Computed values

HSE06+D3(BJ) gives ZnN6 (P21/c) (-1.5% uniaxial strain along [010]) a calculated band gap of 5.00 eV.
HSE06 gives Ta2VN3 (Amm2, #38) a calculated band gap of 0.00 eV.
HSE12s gives SrCu2O3 (Pmmn, #59) (-1.5% [001] uniaxial strain, lateral dimensions fixed) a calculated band gap of 0.00 eV.
HISS+SOC gives WPt2 (I4/mmm, #139) (in the unit cell of TaPt2) a calculated band gap of 0.00 eV.
HSE06 predicts that Mg3ZnO4 (C2/m, #12) (biaxially strained by +1.6% in the (010) plane, cell otherwise fixed) has a calculated band gap of 4.88 eV.
HSE06 predicts that Si3Ge2Sn (I-4m2, #119) (-1.2% [001] uniaxial strain) has a calculated band gap of 0.69 eV.
rVV10 predicts that AgZn2AlO4 (I-42m, #121) has a calculated band gap of 0.24 eV.
MS-PBEl predicts that Mg2TeSe (P4/nmm, #129) (superlattice period 4 + 4) has a calculated band gap of 1.14 eV.
PBEsol+DMFT gives SrNiRuGe2 (I-4m2, #119) a calculated band gap of 0.00 eV.
vdW-DF-cx predicts that BSe (R3m) has a calculated band gap of 1.80 eV.
HSE06 predicts that Sr2Au2GeSi (P4mm, #99) has a calculated band gap of 0.00 eV.
r2SCAN predicts that HP-clinoenstatite magnesium metasilicate (pressure: 4 GPa) has a calculated band gap of 5.72 eV. Measurements on MgSiO3 (enstatite, Pbca) at ambient pressure find a band gap of 8.8 eV (300 K, normal-incidence specular reflectance).
r2SCAN gives CaPtAl3 (I4mm, #107) a calculated band gap of 0.00 eV.
LDA predicts that Ag2CuTaTe4 (P-42m, #111) has a calculated band gap of 1.01 eV.
PBEsol gives GaAl6N3As4 (R3m, #160) a calculated band gap of 0.00 eV.
PBEsol gives CdPtSn (F-43m) a calculated band gap of 0.00 eV.
r2SCAN+rVV10 predicts that SnSiO4 (Pmn2_1, #31) has a calculated band gap of 2.85 eV.
vdW-DF-cx gives CuSc4C2S (P-6m2, #187) a calculated band gap of 0.00 eV.
rVV10 gives TiIrGe (P-6m2) (+1.5% uniaxial strain along [0001]) a calculated band gap of 0.00 eV. As measured, unstrained TiIrGe (Pnma) has a band gap of 0 eV (a metal, no gap).
HSE06 gives Lu2C3N6 (C2/m) a calculated band gap of 3.58 eV.
HISS gives Hg4MgZnSeTe5 (Cm, #8) a calculated band gap of 0.95 eV.
HSE06 predicts that antiperovskite Sr3PbO has a calculated band gap of 0.21 eV.
HSE06 gives Sn2Ge3C (P3m1, #156) a calculated band gap of 0.00 eV.
WC predicts that Zr2InN (P6_3/mmc, #194) (-0.75% [0001] uniaxial strain) has a calculated band gap of 0.00 eV.